Formula, Symmetry, System, Theory, Remark, Volume per atom [A^3/atom], expt.
InAl11O17, P63/mmc, -1% biaxial strain in the (10-10) plane, r2SCAN+rVV10, -, 10.5, -
Sr2CuO2I, "R-3m, no. 166", -1.6% (0001) biaxial strain, WC, -, 22.9, -
Lu4AsP3, "Pm-3m, no. 221", -, PBEsol, -, 20.7, -
C18H12F4, P-1, -1% uniaxial strain along [010], HSE06+D3, -, 10.1, "unstrained C18H12F4 (P-1): volume = 10.41 Å³/atom (183 K, diffraction)"
La2NBi, P4/nmm, -, r2SCAN, -, 27.8, -
Ca8Mg5Zn, Cmmm, -, PET-OMAD-S (machine-learned potential), -, 31.1, -
Cu2FeGeSe4, "Pmn21, no. 31", -, PET-OMat-S (machine-learned potential), not the ground state, 22.2, -
VPtGe, P21/m, -, HISS+SOC, -, 14.1, -
FeInO4, "I41md, no. 109", -, PBEsol, -, 10.9, -
FeRu3, I4/mmm, -, SevenNet-l3i5 (machine-learned potential), not the ground state, 13.2, -
MgCdBe2Te4, "P3m1, no. 156", -, PBEsol, -, 27.6, -
Bi5GeS4, "I4/m, no. 87", -, SevenNet-l3i5 (machine-learned potential), -, 25.9, -
δ-TaN, "Fm-3m, no. 225", at p = 7.5 GPa, optB88-vdW, -, 10.6, TaN (P6/mmm) at ambient pressure: volume = 11.28 Å³/atom (diffraction)
ScF3, Pm-3m, -1% uniaxial strain along [110], MACE-MPA-0 (machine-learned potential), -, 16.9, "unstrained ScF3 (Pm-3m): volume = 16.15 Å³/atom (300 K, diffraction)"
NaAgCdSeS, "P3m1, no. 156", under uniaxial strain of +3% in the [1-100] direction, PBEsol, -, 22.5, -
Nb4CrOsB4, "P4/m, no. 83", -, OFR2, -, 11.5, -